crystal	space group	functional	volume per atom [Å3/atom]	expt.
Zn3Mg2O5	Cm, No. 8	GGA-PBE	12.3	-
2H-WSe2	-	vdW-DF-C09	20.3	volume = 20.26 Å³/atom (diffraction)